HfWCN (space group P3m1) | GGA-PBEsol | resistivity times mean free path, ρλ (in the basal plane): 10.78 10⁻¹⁶ Ω m² | Poisson's ratio (Hill average): 0.240 | longitudinal speed of sound in a polycrystal: 6.242 km/s | transverse speed of sound in a polycrystal: 3.652 km/s | elastic Debye temperature: 542.0 K
delafossite CuRhO2 (space group R-3m) | GGA-PBEsol | volume: 12 Å³ per atom; vs experiment: volume 11.71 Å³/atom (diffraction)
platinum(II) sulfide (PtS) (space group P4_2/mmc), -2.25% uniaxial deformation along [001] | revTPSS | volume: 19 Å³ per atom; vs experiment: unstrained PtS (P42/mmc): volume 18.36 Å³/atom (diffraction)
TiCuAl (space group I4mm) | MACE-MPA-0 (machine-learned potential) | shear modulus (Hill average): 65.80 GPa | Young's modulus (Hill average): 168.6 GPa | elastic constant C11: 178.0 GPa | elastic constant C12: 96.26 GPa | elastic constant C13: 102.8 GPa | elastic constant C33: 199.6 GPa
LaOCl (space group P4/nmm), at 4.5 GPa | PET-MAD-S 1.6 (machine-learned potential) | mean lattice thermal conductivity at 300 K: 9.147 W/(m K) | lattice thermal conductivity across the c axis at 300 K: 11.67 W/(m K) | lattice thermal conductivity along the c axis at 300 K: 4.107 W/(m K) | mean lattice thermal conductivity at 300 K with a single isotope of each element: 9.276 W/(m K)
ordered In0.25Ga0.25Al0.5N (space group I-4) | r²SCAN (remark: doubtful: it includes the strain energy of another functional's geometry) | formation energy: -0.9 eV per atom
CaMg2Bi2 (space group P-3m1), 4 GPa | GLLB-SC | hole mass (harmonic mean over directions): 0.187 m_e; vs experiment: CaMg2Bi2 (P-3m1) at ambient pressure: hole mass 0.46 m_e (single crystal, density-of-states mass from room-temperature Seebeck and Hall data)
TiRu2 (space group I4/mcm) | GGA-PBEsol | density of states within about 0.4 eV of the Fermi level: 1.062 states/eV per atom | highest zone-centre vibration of the computed cell: 398.7 cm⁻¹
In2AlN3 (space group P-3m1) | GGA-PBEsol | volume: 11 Å³ per atom
α-GeTe (space group R3m), +0.8% biaxial strain in the (0001) plane | SCAN | energy relative to the unstrained cell: 0.991 meV/atom | mean in-plane stress, positive in tension: 0.800 GPa
rock-salt LiCl (space group Fm-3m) | GGA-PBE | electron effective mass: 0.47 electron masses
ordered In0.5Ga0.5N (space group R-3m), +3% strain along [0001], no Poisson relaxation | GFN1-xTB (tight binding) | energy relative to the unstrained cell: 5.978 meV/atom | uniaxial stress, positive in tension: 4.974 GPa
Hf2MoTiN4 (space group I4/mmm) | optB86b-vdW (remark: doubtful: it includes the strain energy of another functional's geometry) | formation energy: -1.6 eV per atom
TiTaCu2 (space group Pmmm) | GGA-PBEsol | density: 10.49 g/cm³ | mean distance to the nearest neighbour: 2.675 Å | lattice constant a: 2.736 Å | lattice constant b: 3.820 Å | lattice constant c: 5.390 Å | mean distance from the Ta site to its 12 nearest neighbours: 2.718 Å
wurtzite AlN (space group P63mc), +1.5% uniaxial strain along [1-100] | r²SCAN+D3(BJ) | calculated band gap: 4.8 eV; vs experiment: unstrained AlN (wurtzite, P63mc): band gap 6.28 eV (300 K)
iridium diselenide (IrSe2) (space group P4_2/mnm) | GGA-PBEsol | volume: 20 Å³ per atom; vs experiment: IrSe2 (Pnma): volume 19.35 Å³/atom (diffraction)